| Crystal | Space group | System | Theory | Remark | Result | experiment |
|---|---|---|---|---|---|---|
| monoclinic BiSbS3 | C2, monoclinic | +2% biaxial strain parallel to (001) | r2SCAN+D4 | - | hole effective mass (harmonic mean over directions) 0.914 m_0; energy relative to the unstrained structure 2.248 meV atom⁻¹; average in-plane stress (tensile positive) 0.671 GPa | - |
| rhombohedral Fe2Ni3 | R-3m, rhombohedral | -0.75% biaxial strain parallel to (0001) | MACE-MPA-0 (machine-learned potential) | - | volume 11 Å³/atom | - |
| hexagonal ZrWO2 | P-6, hexagonal | - | DFT (PBE) | - | crystallographic density Dx 10.53 g/cm3; average nearest-neighbor distance ⟨dNN⟩ 2.164 Å; lattice parameter along the a axis 4.950 Å; cell length c 6.848 Å; mean distance between the Zr site and its first-shell neighbors 2.199 Å | - |
| monoclinic ZrSiO4 | P2_1/m, monoclinic | - | SevenNet-l3i5 (machine-learned potential) | - | volume 11 Å³/atom | ZrSiO4 (I41/amd): volume 10.94 Å³/atom (diffraction) |
| monoclinic ScB7N8 | Cm, monoclinic | - | PET-OMAD-S+D3(BJ) (machine-learned potential) | - | lowest zone-center optical phonon frequency (negative if imaginary) 106.4 cm^-1 | - |
| orthorhombic Co3Ag3Al2 | Fmmm, orthorhombic | - | DFT (PBEsol) | - | crystallographic density Dx 8.567 g/cm3; average nearest-neighbor distance ⟨dNN⟩ 2.650 Å; lattice parameter along the a axis 7.496 Å; lattice parameter b 7.497 Å; cell length c 7.648 Å; ⟨dNN⟩ (Ag site, 12-fold coordination) 2.668 Å | - |
| Bi2SSeTe | - | isolated sheet, under an in-plane biaxial strain of +0.75% | DFT (PBEsol) | doubtful | conduction band minimum below the vacuum level 4.8 eV | - |
| TiN | - | constrained to the ScN lattice | DFT-LDA | - | DOS within ~0.2 eV of EF 0.505 states/eV per atom; Fermi velocity averaged over the Fermi surface 6.123 10⁵ m/s; G_Hill 121.9 GPa; polycrystalline Young's modulus (Hill) 280.7 GPa; second-order elastic constant C11 256.1 GPa; second-order elastic constant C12 73.15 GPa | unstrained TiN (Fm-3m): shear modulus 176.2 GPa, Young's modulus 440 GPa; unstrained TiN (cubic, Fm-3m): C11 625 GPa, C12 165 GPa |
| trigonal Cs4PtPdC4 | P-3m1, trigonal | - | HSE06@PBE | - | calculated smallest direct gap 2.491 eV | - |
| InTe | - | isolated sheet, constrained to the InSe lattice | HSE06@PBE | - | ionisation energy 5.1 eV | - |
| InGaP2 | P3m1 | +2% uniaxial strain along [11-20] | GW (G0W0@PBE) | - | calculated bandgap energy 1.2 eV | unstrained InGaP2 (phase not stated): band gap 1.8 eV |
| LiAu2 | P-3m1 | +3.6% biaxial strain in the (0001) plane | SevenNet-l3i5 (machine-learned potential) | without LO-TO splitting | maximum zone-center phonon frequency (no LO-TO splitting) 395 cm^-1 | - |
| α-quartz GeO2 | P3_221, trigonal | - | HSE06 hybrid DFT | - | calculated bandgap energy 5.4 eV | band gap 6.6 eV (hexagonal, quartz type) |
| tetragonal LuPb2AsSe6 | P4/mmm, tetragonal | - | SevenNet-0 (machine-learned potential) | - | volume 28 Å³/atom | - |
| tetragonal TiGe3O6 | P4/mmm, tetragonal | - | SevenNet-l3i5 (machine-learned potential) | without LO-TO splitting | maximum zone-center phonon frequency (no LO-TO splitting) 785 cm^-1 | - |
| Co3N | P6322 | - | DFT (PBE) | doubtful | crystallographic density Dx 8.145 g/cm3 | Co3N (hexagonal close-packed): density 7.92 g/cm³ |
| Hf2SnGeO8 | Immm | -1.6% biaxial strain in the (001) plane | DFT (PBE) | - | calculated bandgap energy 2.2 eV | - |
| rhombohedral FeMg3S8 | R-3, rhombohedral | -3% biaxial strain parallel to (11-20) | PET-OMat-S (machine-learned potential) | - | volume 17 Å³/atom | - |
| monoclinic CdHgZn2S4 | Cm, monoclinic | at p = 1.5 GPa | r2SCAN meta-GGA | - | calculated smallest direct gap 1.332 eV | - |
| alpha-Si3N4 | - | uniaxial strain ε = -2.4% along [0001] | DFT (PBEsol) | - | calculated smallest direct gap 4.256 eV | unstrained Si3N4 (P31c): optical gap 5.6 eV (powder, diffuse reflectance edge) |
| cubic Li3NbS4 | P-43m, cubic | - | DFT (PBEsol) | - | crystallographic density Dx 1.843 g/cm3; average nearest-neighbor distance ⟨dNN⟩ 2.359 Å; lattice parameter along the a axis 6.018 Å; ⟨dNN⟩ (Nb site, 4-fold coordination) 2.266 Å | Li3NbS4 (rock salt): density 2.92 g/cm³ (powder, mechanochemically prepared, may contain amorphous phase, gas pycnometry) |
| tetragonal CoSbO3 | P4mm, tetragonal | +1.6% biaxial strain parallel to (001) | rev-vdW-DF2 | - | volume 13 Å³/atom | - |
| tetragonal SbGaAs2 | P-4m2, tetragonal | - | PBE+D3(BJ) | - | DOS within ~0.2 eV of EF 0.479 states/eV per atom; Fermi velocity averaged over the Fermi surface 5.567 10⁵ m/s | - |
| Re2S3Te | P3m1 | - | DFT (PBE) | doubtful: it includes the strain energy of another functional's geometry | formation energy per atom -0.1 eV/atom | - |
| Ruddlesden-Popper Sr2ZrO4 | I4/mmm | - | DFT (PBEsol) | doubtful | conduction-band effective mass 0.52 m_0 | - |
| rhombohedral Li2Br3 | R-3c, rhombohedral | at p = 4 GPa | DFT (PBEsol) | - | DOS within ~0.2 eV of EF 0.914 states/eV per atom | - |
| monoclinic Pt3Ag5 | Pm, monoclinic | - | DFT (PBEsol) | - | DOS within ~0.2 eV of EF 0.491 states/eV per atom | - |
| GaAlAsBi | Pmm2 | +2% uniaxial strain along [001] | DFT (PBE) | - | volume 28 Å³/atom | - |
| orthorhombic SrBiCuS3 | Cmcm, orthorhombic | - | HSE06 hybrid DFT | - | calculated bandgap energy 2.3 eV | - |
| HfPbGeSiO8 | P2 | - | DFT (PBE) | - | conduction-band effective mass 0.29 m_0 | - |
| trigonal Al3NPAs | P3m1, trigonal | uniaxial strain ε = -1.5% along [0001] | DFT (PBE) | - | mean strain normal to the load axis 0.434 % | - |
| hexagonal VTaSe4 | P-6m2, hexagonal | -3% biaxial strain parallel to (0001), zero out-of-plane strain | PBE+D3(BJ) | - | DOS within ~0.2 eV of EF 0.641 states/eV per atom; spin polarisation in the vicinity of the Fermi level -12.96 %; largest local spin magnetic moment μ_spin 0.831 μB; energy relative to the unstrained structure 24.73 meV atom⁻¹; average in-plane stress (tensile positive) -6.671 GPa | - |